Calculated properties

Calculations on niccolite (NiAs) ((0001) plane strained biaxially by -1%) with DFT (LDA) (remark: doubtful) yield an average Fermi velocity of 5.770 10⁵ m/s.

With DFT (r2SCAN), we obtain for D022 VAl3 ((001) plane strained biaxially by +3%) an average Fermi velocity of 2.183 10⁵ m/s, an energy difference ΔE with respect to the unstrained lattice of 24.44 meV per atom and an average of the two in-plane principal stresses (tension taken as positive) of 8.475 GPa.

With DFT (r2SCAN), we obtain for intermetallic AuCuAl2 (space group #156) an average Fermi velocity of 8.905 10⁵ m/s, an arithmetic mean of the Voigt and Reuss shear moduli of 28.46 GPa, a Young's modulus E in the Hill approximation of 79.07 GPa, a second-order elastic constant C11 of 145.8 GPa, a second-order elastic constant C12 of 99.73 GPa and a second-order elastic constant C13 of 92.45 GPa.

Calculations on L12 Ni3Ge (space group Pm-3m) with DFT-PBEsol yield an average Fermi velocity of 1.442 10⁵ m/s, an arithmetic mean of the Voigt and Reuss shear moduli of 98.54 GPa, a Young's modulus E in the Hill approximation of 256.8 GPa, a second-order elastic constant C11 of 313.8 GPa, a second-order elastic constant C12 of 169.2 GPa and a second-order elastic constant C44 of 121.2 GPa. Measurements on it find a C11 of 263 GPa (L12), a C12 of 143 GPa (single crystal) and a C44 of 103 GPa (single crystal).

With DFT-PBE, we obtain for intermetallic VNb (space group #221) (in the unit cell of VMn) (remark: doubtful) an average Fermi velocity of 5.293 10⁵ m/s.

Calculations on β1-Ni3Si (under 3 GPa pressure) with DFT-PBEsol yield an average Fermi velocity of 1.678 10⁵ m/s, a ħω_p (directional average) of 1.867 eV and a ρ0λ averaged over transport directions of 23.99 10⁻¹⁶ Ω m².

Calculations on cubic ReO3 ((111) plane strained biaxially by -1%) with AM05 yield an average Fermi velocity of 8.936 10⁵ m/s, an energy difference ΔE with respect to the unstrained lattice of 2.661 meV per atom and an average of the two in-plane principal stresses (tension taken as positive) of -3.145 GPa.

With DFT (r2SCAN), we obtain for intermetallic NiCu (space group #141) an average Fermi velocity of 2.130 10⁵ m/s.

Calculations on intermetallic MoAl2 (space group #191) with DFT (r2SCAN) (remark: doubtful) yield an average Fermi velocity of 4.121 10⁵ m/s.

Calculations on NiAs-type NiTe (space group P63/mmc) with DFT (LDA) yield an average Fermi velocity of 5.348 10⁵ m/s.

With RPBE+D3, we obtain for hcp Cd ((10-10) plane strained biaxially by +1.5%) an average Fermi velocity of 11.68 10⁵ m/s and an average of the two in-plane principal stresses (tension taken as positive) of 1.086 GPa.

With DFT-PBE, we obtain for AuCu3-type ScGa3 (remark: doubtful) an average Fermi velocity of 6.373 10⁵ m/s.

Calculations on B2 CoAl with DFT (r2SCAN) (remark: doubtful) yield an average Fermi velocity of 3.261 10⁵ m/s.

Calculations on intermetallic AgAu (space group #156) with DFT (r2SCAN) (remark: doubtful) yield an average Fermi velocity of 13.60 10⁵ m/s.

Calculations on intermetallic AuAg2In (space group #156) with DFT-PBEsol (remark: doubtful) yield an average Fermi velocity of 11.66 10⁵ m/s.

Calculations on L12 Pt3Ag with DFT-PBEsol yield an average Fermi velocity of 4.320 10⁵ m/s, a ħω_p (directional average) of 6.571 eV and a ρ0λ averaged over transport directions of 6.831 10⁻¹⁶ Ω m².

Calculations on intermetallic AgCuAl2 (space group #156) with DFT-PBE yield an average Fermi velocity of 8.597 10⁵ m/s.

Calculations on B2 PdCu with DFT (LDA) yield an average Fermi velocity of 3.800 10⁵ m/s, a ħω_p (directional average) of 6.096 eV and a ρ0λ averaged over transport directions of 8.326 10⁻¹⁶ Ω m².

With DFT (LDA), we obtain for alpha-Zr (space group #194) (remark: doubtful) an average Fermi velocity of 2.929 10⁵ m/s.

Calculations on RhAl (space group P63/mmc) with DFT-PBEsol (remark: doubtful) yield an average Fermi velocity of 5.099 10⁵ m/s.

Calculations on CrB-type ScSi with DFT-PBE (remark: doubtful) yield an average Fermi velocity of 4.248 10⁵ m/s.

With DFT (r2SCAN), we obtain for L12 AuAg3 (space group #221) (remark: doubtful) an average Fermi velocity of 11.34 10⁵ m/s.

With DFT (r2SCAN), we obtain for CsCl-type ScAg (remark: doubtful) an average Fermi velocity of 5.260 10⁵ m/s.

With DFT-PBE, we obtain for hcp Mg (space group #194) (remark: doubtful) an average Fermi velocity of 9.209 10⁵ m/s.